{"compound": "Nb11V", "space_group": "Cmmm", "method": "r2SCAN meta-GGA", "density of states within about 0.4 eV of the Fermi level [states/eV per atom]": 1.403, "shear modulus (Hill average) [GPa]": 26.22, "Young's modulus (Hill average) [GPa]": 74.91, "Poisson's ratio (Hill average)": 0.429, "longitudinal speed of sound in a polycrystal [km/s]": 4.995, "transverse speed of sound in a polycrystal [km/s]": 1.766}
{"compound": "FeCu2Al4", "space_group": "R3m", "system": "50% unlike-species pairs, R3m ordering", "method": "DFT (PBEsol)", "remark": "doubtful: the average over energy may be far from the value at the Fermi level itself, and can even change the other way", "density of states within about 0.4 eV of the Fermi level [states/eV per atom]": 0.407}
{"compound": "ordered Zn0.25Hg0.75P2", "space_group": "C2/m", "system": "under biaxial strain of +1.5% in the (100) plane", "method": "DFT-LDA", "remark": "doubtful: a label or description may not fit the structure that was computed", "density of states within about 0.4 eV of the Fermi level [states/eV per atom]": 0.187}
{"compound": "Mn4P3", "space_group": "C2/m", "system": "at 12 GPa", "method": "HSE06 hybrid DFT", "density of states within about 0.4 eV of the Fermi level [states/eV per atom]": 0.306, "spin polarisation near the Fermi level [%]": -21.93, "largest spin moment on one atom [μB]": 3.309}
{"compound": "ordered TiNiSi0.5Ge0.5", "space_group": "P21/m", "system": "at 4 GPa", "method": "DFT (PBEsol)", "remark": "doubtful: the average over energy may be far from the value at the Fermi level itself, and can even change the other way", "density of states within about 0.4 eV of the Fermi level [states/eV per atom]": 0.515}
{"compound": "TaTiW2Mo2", "space_group": "I4/mmm", "method": "r2SCAN meta-GGA", "density of states within about 0.4 eV of the Fermi level [states/eV per atom]": 0.782}
{"compound": "ordered PtGe0.5Sn0.5", "space_group": "Pmmn", "method": "HSE12", "density of states within about 0.4 eV of the Fermi level [states/eV per atom]": 0.299}
{"compound": "LuSc5Se4O4", "space_group": "P-1", "method": "DFT (PBEsol)", "density of states within about 0.4 eV of the Fermi level [states/eV per atom]": 0.273}
{"compound": "CaMn2P2", "space_group": "I4/mmm", "system": "spins ferromagnetic", "expt.": "CaMn2P2 (P-3m1): ordered moment = 4.2 μB (single crystal, for Mn, 6 K, single-crystal neutron diffraction)", "method": "SOGGA11", "density of states within about 0.4 eV of the Fermi level [states/eV per atom]": 0.856, "spin polarisation near the Fermi level [%]": -20.00, "largest spin moment on one atom [μB]": 0.913}
{"compound": "Pd2TeSe3", "space_group": "Pc", "system": "+0.75% biaxial strain in the (010) plane", "method": "vdW-DF2", "density of states within about 0.4 eV of the Fermi level [states/eV per atom]": 0.575}
{"compound": "Be8HfNb3", "space_group": "Fmmm", "method": "r2SCAN meta-GGA", "density of states within about 0.4 eV of the Fermi level [states/eV per atom]": 0.374}
{"compound": "AgNi8CuSn2", "space_group": "P3m1", "method": "vdW-DF-cx", "density of states within about 0.4 eV of the Fermi level [states/eV per atom]": 1.167}
{"compound": "V4CoNi3Si4", "space_group": "Pmm2", "system": "at 4 GPa", "method": "r2SCAN meta-GGA", "density of states within about 0.4 eV of the Fermi level [states/eV per atom]": 0.556}
{"compound": "Ru7GeSi6", "space_group": "P4/mmm", "method": "DFT (PBEsol)", "density of states within about 0.4 eV of the Fermi level [states/eV per atom]": 0.173}
{"compound": "Fe2Pd9Cu", "space_group": "P4/mmm", "method": "r2SCAN meta-GGA", "density of states within about 0.4 eV of the Fermi level [states/eV per atom]": 0.766, "spin polarisation near the Fermi level [%]": -37.47, "largest spin moment on one atom [μB]": 3.503}
{"compound": "W5Ge3", "space_group": "I4/mcm", "system": "+1.5% shear strain between [100] and [001]", "method": "DFT (PBEsol)", "density of states within about 0.4 eV of the Fermi level [states/eV per atom]": 0.618, "energy relative to the unstrained cell [meV/atom]": 0.832, "shear stress [GPa]": 1.196}